Calculated properties

| Crystal | Symmetry | System | Functional | Result | experiment |
|---|---|---|---|---|---|
| chalcopyrite As₂GeZn | - | - | r2SCAN+rVV10 | E_f -0.2 eV per atom | formation enthalpy -73.2 kJ/mol |
| BPt₃ | P6/mmm, no. 191 | - | r²SCAN | calculated bandgap energy 0.0 eV | - |
| SSc₂Se₂ | C2/m, no. 12 | interstitial Rh atom (Rhᵢ) | r2SCAN, against HSE06's band edges | position of the defect's donor level below E_CBM 0.45 eV; acceptor charge transition level referenced to the VBM 1.44 eV; depth ΔE of the deepest defect level from the closer of E_c and E_v 0.64 eV | - |
| Co₄Ge₄Zr₃ (0 0 1) surface | Immm, no. 71 | - | r²SCAN | surface energy σ 1.8 J m⁻² | - |
| RbPtSn2 | Cmcm | neutral Sn vacancy, Sn-rich | r2SCAN+rVV10 | defect formation energy 1.3 eV | - |
| Mo₄NbSi₃ | I4/mcm, no. 140 | - | r²SCAN | K_0 242 GPa | - |
| O₉Ti₂V₄ | P3̄c1, no. 165 | - | r2SCAN+U+rVV10 | largest site-resolved magnetic moment 1.83 μ_B; magnetization 0.00 T; energy change from FM to the most stable non-FM ordering -86 meV per magnetic atom | - |
| half-Heusler AuMnSn | - | - | r²SCAN | mean atomic volume 21 A^3/atom | - |
| InO₄Sb | Cmmm, no. 65 | - | HSE06+D3 | mean atomic volume 12 A^3/atom | - |
| CrB-type GeY | Cmcm, no. 63 | - | r²SCAN | volumetric mass density 5.90 g/cm^3; energy above the convex hull of competing phases -37 meV/atom; cohesive energy of the solid 4.98 eV per atom; N(E_F) 0.44 per eV per atom | - |
| Ca₂CdN₂ (0 0 1) surface | I4/mmm, no. 139 | - | the study of adsorption in HSE06 (starting from r2SCAN's structures) | DFT-HSE06 adsorption energy of atomic oxygen 0.991 eV | - |
| Bi2NiMnO6 | C2/c | - | r2SCAN+U | E_f -1.5 eV per atom | - |
| wakefieldite (O₄VY) | - | - | r²SCAN | mean atomic volume 13 A^3/atom | volume 13.28 Å³/atom (diffraction) |
| Co₄FeGa (1 1 2̄) surface | C2/m, no. 12 | - | r²SCAN | surface energy σ 2.1 J m⁻² | - |
| Cr₁₁NbSi₂₄ | F222, no. 22 | - | r2SCANh | largest site-resolved magnetic moment 0.36 μ_B; magnetization 0.03 T | - |
| Fe₃Pd | Fm3̄m, no. 225 | interstitial H atom (Hᵢ) | r²SCAN | H–host binding energy for a single guest atom -0.45 eV; volume change on inserting one H atom 3.1 Å^3; H-induced change in net cell magnetic moment (one atom added) -0.47 μ_B; net magnetic moment reduction caused by one added H atom 0.47 μ_B | - |